CeIrPt2B (space group P4mm) by DFT-r2SCAN -> density 15.33 g cm⁻³, energy relative to the most stable decomposition products 23 meV per atom, atomization energy per atom 6.60 eV/atom, DOS at the Fermi level 0.34 per eV per atom
manganese nickel arsenide (MnNiAs) (space group P-62m, #189) by DFT-PBE -> formation enthalpy -0.24 eV/atom
Zr2CuIn8 (space group P4/mmm), no spin by DFT-r2SCAN -> density 7.99 g cm⁻³, atomization energy per atom 3.33 eV/atom, DOS at the Fermi level 0.267 per eV per atom
MnVO3F (space group Cc) by r2SCAN+U -> largest atomic magnetic moment 4.01 μ_B, spontaneous magnetization 0.87 T, FM stabilisation energy against the most favourable competing order 5 meV per magnetic atom
S2O3Cl4 (space group P3, #143) by DFT-HSE06 -> theoretical electronic band gap 3.37 eV
TlVHBr2 (space group Cmcm, #63) by r2SCAN+U+rVV10 -> largest atomic magnetic moment 1.89 μ_B, spontaneous magnetization 0.00 T, FM stabilisation energy against the most favourable competing order -182 meV per magnetic atom
Cs3V2Br7 (space group Cmmm) by DFT-r2SCAN -> largest atomic magnetic moment 2.48 μ_B, spontaneous magnetization 0.00 T, FM stabilisation energy against the most favourable competing order -130 meV per magnetic atom
calcium tantalum oxynitride (space group Pna21, #33) by DFT-HSE06 -> theoretical minimum direct energy gap 2.66 eV [observed: CaTaO2N (perovskite, Pnma): optical gap = 2.4 eV (powder, 298 K, diffuse reflectance onset)]
ordered CoSeBr0.5Cl0.5 (space group Pmm2, #25) by r2SCAN+rVV10 -> cell volume per atom 19.9 Å3/atom
lanthanum cobalt oxide (space group Cm, #8) by r2SCAN+U -> formation enthalpy -2.34 eV/atom [observed: LaCoO3 (R-3c): formation enthalpy = -1232 kJ/mol (powder, 298.15 K, acid solution calorimetry)]
intermetallic CoPd2Be2 (space group I4/mmm, #139) by DFT-r2SCAN -> modulus of elasticity in shear 90 GPa, modulus of elasticity in tension 231 GPa
TlSrScF6 (space group F-43m) by r2SCAN0 -> theoretical minimum direct energy gap 7.95 eV, density 4.40 g cm⁻³, energy relative to the most stable decomposition products 59 meV per atom